Calculated properties

monoclinic Pt2VSe6 in P21/m, monoclinic by r²SCAN+rVV10 → mean atomic volume 22.1 Å3/atom
AgAu2Zn3 in Cmmm by r2SCAN → position of the reflectivity dip 440 nm, reflectance R(λ_dip) 61 %
monoclinic Rb2GeO2Se in C2/m, monoclinic by r²SCAN+rVV10 → ΔHf -1.62 eV/atom
rhombohedral Lu3Pd4 in R-3, rhombohedral by r2SCAN → real part ε1 of the complex permittivity for 633 nm light -5.4, Im(ε) at 633 nm 9.8
tetragonal BaZnGa3 in I-4m2, tetragonal by r2SCAN → nearest-neighbour Ga–Ga distance 2.65 angstrom, distance between the nearest zinc and gallium atoms 2.65 angstrom, distance between the nearest barium and gallium atoms 3.44 angstrom
monoclinic YMnCrO5 in P21/c, monoclinic by r²SCAN+U → energy above the convex hull 32 meV atom⁻¹, density ρ 5.21 g cm⁻³
trigonal Ti2Ta4W3 in P-3m1, trigonal by r2SCAN → real part ε1 of the complex permittivity for 633 nm light 0.20, Im(ε) at 633 nm 15
monoclinic Pd5Te2 in C2/m, monoclinic by r2SCAN → ΔHf -0.27 eV/atom
monoclinic La6CoIrAu2 in P21/c, monoclinic by r2SCAN → Fermi-level density of states g(EF) in the presence of SOC 0.97 per eV per atom
monoclinic RbNaAgAs in P21/m, monoclinic by r²SCAN+rVV10 → Bader volume averaged over Rb sites 27.9 Å³, Bader volume averaged over Na sites 11.4 Å³, Bader volume averaged over Ag sites 27.0 Å³, Bader volume averaged over As sites 43.2 Å³
La3AuC in P21/m by r2SCAN → ρλ along the worst axis 26.7 ×10⁻¹⁶ Ω m²
monoclinic Ag5Al4 in C2/m, monoclinic by r2SCAN → elastic tensor component C46 17.6 GPa
tetragonal CuScOTe in P4/nmm, tetragonal by r2SCAN → main component Vzz of the EFG tensor at Cu -0.37 ×10²¹ V/m², asymmetry parameter of the electric field gradient at Cu 0.00, magnitude of the Cu quadrupole coupling constant 1.98 MHz, highest NQR transition frequency for Cu 0.988 MHz, main component Vzz of the EFG tensor at Sc 4.97 ×10²¹ V/m², asymmetry parameter of the electric field gradient at Sc 0.00
Sc3NiIr in Pmmn by r2SCAN → reflectivity at 450 nm 46 %, reflectivity at 550 nm 51 %, reflectivity at 633 nm 51 %, reflectivity at 650 nm 51 %
tetragonal Ag2Au8Sb in P4/mmm, tetragonal by r2SCAN → absorption cross section per particle volume (C_abs/V) for a small sphere immersed in water, 400 to 700 nm 26 μm²/μm³, absorption cross section per particle volume (C_abs/V) for a small sphere immersed in water, 700 to 1350 nm 2.1 μm²/μm³
orthorhombic ordered BaSe0.5S0.5 in Pmmn, orthorhombic by r²SCAN+rVV10 → elastic tensor component C11 75.2 GPa, elastic tensor component C12 15.1 GPa, elastic tensor component C13 40.4 GPa, elastic tensor component C22 100 GPa, elastic tensor component C23 15.0 GPa, elastic tensor component C33 75.1 GPa
tetragonal Pt2ZnIn in P4/mmm, tetragonal by r2SCAN → position of the reflectivity dip 560 nm, reflectance R(λ_dip) 42 %
monoclinic Ca2PdSnO6 in P21/c, monoclinic by r2SCAN → O 2p electron count per atom (filled states) 5.1, VBM-referenced center of mass of the occupied O 2p partial DOS -2.44 eV
monoclinic NbNi6Zn5 in P2/m, monoclinic by r2SCAN → elastic tensor component C11 291 GPa, elastic tensor component C12 148 GPa, elastic tensor component C13 80.2 GPa, elastic tensor component C22 241 GPa, elastic tensor component C23 136 GPa, elastic tensor component C33 309 GPa
monoclinic K2CoBr4 in P21/m, monoclinic by r²SCAN+U+rVV10 → average spin moment ms per Co site including the moments it induces 3 μB
Zr2CuAu3Al2 in P3m1 by r2SCAN → position of the reflectivity dip 690 nm, reflectance R(λ_dip) 48 %
tetragonal LaTiSb2 in P4/nmm, tetragonal by r²SCAN+rVV10 → orbital-resolved DOS at EF for La 5d (eV⁻¹ per La atom) 0.23, orbital-resolved DOS at EF for La 4f (eV⁻¹ per La atom) 0.064, orbital-resolved DOS at EF for Ti 3d (eV⁻¹ per Ti atom) 0.55, orbital-resolved DOS at EF for Sb 5s (eV⁻¹ per Sb atom) 0.017, orbital-resolved DOS at EF for Sb 5p (eV⁻¹ per Sb atom) 0.13
tetragonal Zr4AlSn in I422, tetragonal by r2SCAN → ħω_p 2.99 eV, root-mean-square Fermi velocity 3.11 ×10⁵ m/s, resistivity–mean free path product (ρλ) 18.3 ×10⁻¹⁶ Ω m², ħω_p,min 2.95 eV, largest principal value of ωp 3.06 eV, product of resistivity and electron mean free path along the most favourable axis 18.2 ×10⁻¹⁶ Ω m²
orthorhombic Cr3(PO4)4 in Cccm, orthorhombic by r²SCAN+U+rVV10 → orbital-resolved DOS at EF for Cr 3d (eV⁻¹ per Cr atom) 0.71, orbital-resolved DOS at EF for P 3p (eV⁻¹ per P atom) 0.010, orbital-resolved DOS at EF for O 2p (eV⁻¹ per O atom) 0.30
hexagonal LaAuGa in P-6m2, hexagonal by r2SCAN → La 5d electron count per atom (filled states) 2.1, normalized first moment of the occupied La 5d projected density of states about EF -2.62 eV, La 4f electron count per atom (filled states) 0.2, normalized first moment of the occupied La 4f projected density of states about EF -1.76 eV, Au 5d electron count per atom (filled states) 9.5, normalized first moment of the occupied Au 5d projected density of states about EF -4.98 eV
orthorhombic Yb3Sn5 in Cmcm, orthorhombic by r2SCAN → ρλ along the worst axis 35.2 ×10⁻¹⁶ Ω m²
YCu2As2O4Se2 in C2/m by r2SCAN → magnitude of the O quadrupole coupling constant 5.04 MHz, highest NQR transition frequency for O 1.44 MHz, main component Vzz of the EFG tensor at Se 3.81 ×10²¹ V/m², asymmetry parameter of the electric field gradient at Se 0.94
hexagonal Ta3TeI7 in P63mc, hexagonal by r²SCAN+rVV10 → Pugh's ratio B/G 1.59, longitudinal speed of sound 2.70 km/s, shear wave velocity 1.58 km/s, average sound velocity 1.75 km/s, Debye temp. 164 K, κL,min 0.32 W/(m K)
Ba2AuP2 in C2/m by r²SCAN+rVV10 → Ba 5p electron count per atom (filled states) 6.0, normalized first moment of the occupied Ba 5p projected density of states about EF -14.00 eV, Au 5d electron count per atom (filled states) 9.6, normalized first moment of the occupied Au 5d projected density of states about EF -5.46 eV, P 3p electron count per atom (filled states) 4.5, normalized first moment of the occupied P 3p projected density of states about EF -2.88 eV
hexagonal LaPd2Al in P63/mmc, hexagonal by r2SCAN → ΔHf -0.90 eV/atom
cubic YbCu3Fe4O12 in Im-3, cubic by r²SCAN+U → mean atomic volume 9.9 Å3/atom [experiment: volume = 9.75 Å³/atom (300 K, diffraction)]
orthorhombic Rb2LiAlP2 in Ibam, orthorhombic by r²SCAN+rVV10 → main component Vzz of the EFG tensor at Rb -1.35 ×10²¹ V/m², asymmetry parameter of the electric field gradient at Rb 0.03, magnitude of the Rb quadrupole coupling constant 4.37 MHz, highest NQR transition frequency for Rb 2.19 MHz, main component Vzz of the EFG tensor at Li 0.137 ×10²¹ V/m², asymmetry parameter of the electric field gradient at Li 0.04